intermetallic Ti2GaAl (Pmmm) / PET-MAD-S 1.6 (machine-learned potential) / G_Hill 68.18 GPa / Young's modulus (Voigt–Reuss–Hill average) 169.9 GPa / polycrystalline Poisson's ratio ν (Hill average) 0.246 / polycrystalline longitudinal elastic wave velocity vl 6.316 km s⁻¹ / polycrystalline shear wave velocity 3.667 km s⁻¹ / θD^el 483.2 K
gallium antimonide (GaSb) / PBE / atomic volume 30.0 Å3/atom
cubic Mo4GaSe8 / PBEsol / atomic volume 19.9 Å3/atom; vs experiment: volume = 20.42 Å³/atom (300 K, diffraction)
sanmartinite (ZnWO4), (001) surface, 10.0 Å slab / rVV10 / computed band-gap energy 3.33 eV
zinc aluminum sulfide (ZnAl2S4) (I-4), Al-site Ge (Ge(Al)) (site 1 of 2), doped with 10% germanium / LDA / M_tot per cell 1 μ_B / largest local magnetic moment (spin contribution) 0.213 μ_B
β-Nb2N (P-31m) / LDA / atomic volume 13.0 Å3/atom
chalcopyrite CuInS2 (I-42d), Ag substituting for Cu, 1 in 8 / PET-OMat-S+D3(BJ) (machine-learned potential) / substitution energy 0.34 eV
NbP (I41md), (110) surface, 10.5 Å film / PBE (remark: doubtful: it includes the strain energy of another functional's geometry) / E_surf 2.23 J/m^2
hafnon (HfSiO4), (110) surface, 4.7 Å slab / PBE (remark: doubtful: it includes the strain energy of another functional's geometry) / E_surf 1.17 J/m^2
intermetallic PtSn4 (Ccce) / PBEsol / atomic volume 23.4 Å3/atom; vs experiment: volume = 23.39 Å³/atom (diffraction)
magnesium zinc oxide (Mg2ZnO3) (P-3m1), neutral Zn vacancy (V(Zn)), +3% biaxial strain in the (0001) plane (cubic {111}), 24-atom supercell / PBEsol / average outward movement of the atoms coordinating the defect site 0.109 Å / maximum displacement of a host atom from its unrelaxed position 0.113 Å
Ta2AsP (Imm2), (010) surface, 6.8 Å slab / PBEsol / mean NN distance 2.502 Å / height difference between the highest and lowest nuclei in the film 5.616 Å / shortest interatomic contact 2.466 Å
lutetium tantalum niobium oxide (Lu2TaNbO8) (P2), O-site Br (Br(O)) (site 1 of 4), 1 of 16 replaced / BLYP / M_tot per cell 1 μ_B / largest local magnetic moment (spin contribution) 0.663 μ_B
Be2Zn3S4Se (R3m), neutral S vacancy (V(S)) (site 4 of 4), 40-atom cell, μi = μi(pure element) / PBEsol+D3(BJ) (remark: doubtful: it includes the strain energy of another functional's geometry) / defect formation enthalpy ΔHf 4.24 eV
beryllium zinc sulfide (BeZn3S4) (P-43m) / PBE / average ε∞ 5.745 / long-wavelength refractive index n∞ averaged over polarisation directions 2.397 / double refraction (ne − no) 0.000
W2MoTe4Se2, isolated sheet / r2SCAN / mean NN distance 2.640 Å / separation of the outermost nuclei along the surface normal 3.623 Å / a 3.477 Å / lattice parameter b 18.06 Å / mean bond length at the Te site for 3-fold coordination 2.722 Å
B2 TaW, (110) surface, 11.5 Å slab / WC / N(E) within ~0.2 eV of EF 0.796 states/eV per atom
magnesium zinc selenide (Mg3ZnSe4) (P-43m) / HSE06@PBE / computed band-gap energy 2.98 eV
magnesium zinc tin oxide (MgZnSnO4) (Imma), Sn-site Al (Al(Sn)), 1 of 4 replaced / PBEsol / a 5.957 Å / lattice parameter b 6.113 Å / c-axis lattice parameter 8.714 Å / average bond length at the dopant site (6 nearest neighbors) 1.956 Å / volumetric strain based on volume per atom -3.427 %
ZnCdGeSiO6 (R3) / SevenNet-0 (machine-learned potential) / B0 118 GPa
intermetallic AuIn4 (Ccce), (110) surface, 11.4 Å slab / PBE / workfunction 3.99 eV
titanium sulfide (TiS2) (P-3m1), isolated sheet, 2 monolayers / LDA (remark: doubtful) / N(E) within ~0.2 eV of EF 0.167 states/eV per atom
InGaNAs (P3m1) / PET-MAD-S 1.6 (machine-learned potential) / G_Hill 21.23 GPa / Young's modulus (Voigt–Reuss–Hill average) 58.40 GPa / elastic constant C11 84.27 GPa / elastic constant C12 60.81 GPa / elastic constant C13 71.49 GPa / elastic constant C33 179.6 GPa
FeCoPd2 (Pmmm) / r2SCAN / net magnetization 1.49 μ_B/atom